Zr2FeZn (space group Fm-3m) was studied in r²SCAN, where its average volume per atom equals 17.7 Å3/atom.
Within r²SCAN, W5AuBi (space group Pm) is found to have an average volume per atom of 18.7 Å3/atom.
PtSi3 (space group P-3m1) was studied in r²SCAN, where its average volume per atom equals 17.6 Å3/atom.
Mo7Si3 (space group P2/m) was studied in r²SCAN, where its average volume per atom equals 14.7 Å3/atom.
Within r²SCAN+rVV10, Ta2S5 (space group Pm) is found to have an average volume per atom of 19.7 Å3/atom.
ZnGa2SiS6 (space group P-4) was studied in r²SCAN+rVV10, where its average volume per atom equals 20.8 Å3/atom.
Within r²SCAN, Mn4Ni3Al (space group Imm2) is found to have an average volume per atom of 12.4 Å3/atom.
BaYCuO3 (space group Pnma) was studied in r²SCAN, where its average volume per atom equals 16.7 Å3/atom.
Within r²SCAN, BaPt2O5 (space group C2/c) is found to have an average volume per atom of 15.4 Å3/atom.
Mg3Al3N5 (space group R3m) was studied in HSE, where its average volume per atom equals 10.9 Å3/atom.
TaCuAl (space group Cmcm) (no spin) was studied in r²SCAN, where its average volume per atom equals 14.3 Å3/atom.
As measured, Ga2O3 (C2/m) has a volume of 10.44 Å³/atom (273 K, diffraction). δ-Ga2O3 (no spin) was studied in r²SCAN, where its average volume per atom equals 9.9 Å3/atom.
Within r²SCAN, ScVCoB6 (space group Pbam) is found to have an average volume per atom of 8.2 Å3/atom.
Within r²SCAN, Th11Os14Ta4B2O20 (space group P4/mmm) is found to have an average volume per atom of 14.8 Å3/atom.
Within r²SCAN, ScCoAsTe (space group P3m1) is found to have an average volume per atom of 22.2 Å3/atom.
MgSO3·5H2O (space group P1) was studied in r²SCAN+rVV10, where its average volume per atom equals 8.8 Å3/atom.